{"formula": "LiTaTeO6", "sg": "R3, no. 146", "xc": "Slack's formula on r2SCAN's elastic constants", "κ_lat at room temperature from Slack's equation [W m⁻¹ K⁻¹]": 39.1}
{"formula": "CaCu2V2O8", "sg": "P2_1/c, no. 14", "xc": "Slack's formula on r2SCAN+U's elastic constants", "κ_lat at room temperature from Slack's equation [W m⁻¹ K⁻¹]": 0.9}
{"formula": "rock-salt lead selenide", "xc": "Slack's formula on r2SCAN's elastic constants", "κ_lat at room temperature from Slack's equation [W m⁻¹ K⁻¹]": 9.6, "experimental value": "thermal conductivity 1.7 W/(m K) (lattice part, approximate)"}
{"formula": "La3AlO6", "sg": "Cmc2_1, no. 36", "xc": "Slack's formula on r2SCAN's elastic constants", "κ_lat at room temperature from Slack's equation [W m⁻¹ K⁻¹]": 2.9}
{"formula": "zircon-type hafnium silicate", "xc": "Slack's formula on r2SCAN's elastic constants", "κ_lat at room temperature from Slack's equation [W m⁻¹ K⁻¹]": 14.5, "experimental value": "thermal conductivity 13.3 W/(m K) (polycrystal, 97.6% dense, 303 K, laser flash and hot disk)"}
{"formula": "BaSrNiWO6", "sg": "F-43m, no. 216", "xc": "Slack's formula on r2SCAN+U's elastic constants", "κ_lat at room temperature from Slack's equation [W m⁻¹ K⁻¹]": 12.0}
{"formula": "LiBeAs", "sg": "P4/nmm, no. 129", "xc": "Slack's formula on rev-vdW-DF2's elastic constants", "κ_lat at room temperature from Slack's equation [W m⁻¹ K⁻¹]": 8.61}
{"formula": "sodium cuprate(III)", "sg": "C2/m, no. 12", "xc": "Slack's formula on r2SCAN+U's elastic constants", "κ_lat at room temperature from Slack's equation [W m⁻¹ K⁻¹]": 5.9}
{"formula": "HgGa2GeAs4", "sg": "I-42m, no. 121", "xc": "Slack's formula on r2SCAN+rVV10's elastic constants", "κ_lat at room temperature from Slack's equation [W m⁻¹ K⁻¹]": 6.46}
{"formula": "beta′-molybdenum trioxide", "sg": "P2_1/c, no. 14", "xc": "Slack's formula on r2SCAN+U's elastic constants", "κ_lat at room temperature from Slack's equation [W m⁻¹ K⁻¹]": 8.3}
{"formula": "CuAuS", "sg": "Cmcm", "xc": "Slack's formula on r2SCAN's elastic constants", "κ_lat at room temperature from Slack's equation [W m⁻¹ K⁻¹]": 0.23}
{"formula": "orthorhombic perovskite calcium hafnate", "xc": "Slack's formula on r2SCAN's elastic constants", "κ_lat at room temperature from Slack's equation [W m⁻¹ K⁻¹]": 12.39}
{"formula": "barium zirconium silicate", "sg": "P-6c2, no. 188", "xc": "Slack's formula on r2SCAN's elastic constants", "κ_lat at room temperature from Slack's equation [W m⁻¹ K⁻¹]": 3.7}
{"formula": "Ba3Lu4O9", "sg": "R3", "xc": "Slack's formula on r2SCAN's elastic constants", "κ_lat at room temperature from Slack's equation [W m⁻¹ K⁻¹]": 4.65}
{"formula": "CaGa2SnAs4", "sg": "I-42m, no. 121", "xc": "Slack's formula on r2SCAN+rVV10's elastic constants", "κ_lat at room temperature from Slack's equation [W m⁻¹ K⁻¹]": 0.6}
{"formula": "Ba2MgCoV2F14", "sg": "C2/c, no. 15", "xc": "Slack's formula on r2SCAN+U's elastic constants", "κ_lat at room temperature from Slack's equation [W m⁻¹ K⁻¹]": 0.6}
{"formula": "wolframite-type manganese molybdate", "xc": "Slack's formula on r2SCAN+U's elastic constants", "κ_lat at room temperature from Slack's equation [W m⁻¹ K⁻¹]": 2.06}
{"formula": "CsCuO2", "sg": "Cmcm, no. 63", "xc": "Slack's formula on r2SCAN's elastic constants", "κ_lat at room temperature from Slack's equation [W m⁻¹ K⁻¹]": 0.6}
{"formula": "ScCrTeO6", "sg": "P321", "xc": "Slack's formula on r2SCAN's elastic constants", "κ_lat at room temperature from Slack's equation [W m⁻¹ K⁻¹]": 7.32}
{"formula": "Zn2TeO5", "sg": "C2/c, no. 15", "xc": "Slack's formula on r2SCAN's elastic constants", "κ_lat at room temperature from Slack's equation [W m⁻¹ K⁻¹]": 1.8}
{"formula": "Li2MnGeO4", "sg": "Pmn2_1, no. 31", "xc": "Slack's formula on r2SCAN+U's elastic constants", "κ_lat at room temperature from Slack's equation [W m⁻¹ K⁻¹]": 3.43}
{"formula": "NbCl4", "sg": "C2/m", "xc": "Slack's formula on r2SCAN+rVV10's elastic constants", "κ_lat at room temperature from Slack's equation [W m⁻¹ K⁻¹]": 0.941}
{"formula": "K3Y(BO3)2", "sg": "Pnnm, no. 58", "xc": "Slack's formula on r2SCAN's elastic constants", "κ_lat at room temperature from Slack's equation [W m⁻¹ K⁻¹]": 0.293}
{"formula": "Lu4Hf3O12", "sg": "P-1, no. 2", "xc": "Slack's formula on r2SCAN's elastic constants", "κ_lat at room temperature from Slack's equation [W m⁻¹ K⁻¹]": 6.3}
{"formula": "brownmillerite-type dicalcium aluminate", "xc": "Slack's formula on r2SCAN's elastic constants", "κ_lat at room temperature from Slack's equation [W m⁻¹ K⁻¹]": 12.5}
{"formula": "ilmenite-type CuVO3", "sg": "R-3, no. 148", "xc": "Slack's formula on r2SCAN's elastic constants", "κ_lat at room temperature from Slack's equation [W m⁻¹ K⁻¹]": 1.3}
{"formula": "CuHg2GaS4", "sg": "I-42m, no. 121", "xc": "Slack's formula on r2SCAN's elastic constants", "κ_lat at room temperature from Slack's equation [W m⁻¹ K⁻¹]": 1.4}
{"formula": "MgGa2SiN4", "sg": "Pmn2_1, no. 31", "xc": "Slack's formula on r2SCAN's elastic constants", "κ_lat at room temperature from Slack's equation [W m⁻¹ K⁻¹]": 19.1}
{"formula": "SrAs2O6", "sg": "P6_3/mcm, no. 193", "xc": "Slack's formula on r2SCAN's elastic constants", "κ_lat at room temperature from Slack's equation [W m⁻¹ K⁻¹]": 5.7}
{"formula": "lithium nickel vanadate", "sg": "P4_322, no. 95", "xc": "Slack's formula on r2SCAN+U's elastic constants", "κ_lat at room temperature from Slack's equation [W m⁻¹ K⁻¹]": 6.14}
{"formula": "ZnAlON", "sg": "P3m1, no. 156", "xc": "Slack's formula on r2SCAN's elastic constants", "κ_lat at room temperature from Slack's equation [W m⁻¹ K⁻¹]": 24.4}
{"formula": "ordered MgSe0.5S0.5", "sg": "P-4m2, no. 115", "xc": "Slack's formula on r2SCAN's elastic constants", "κ_lat at room temperature from Slack's equation [W m⁻¹ K⁻¹]": 3.0}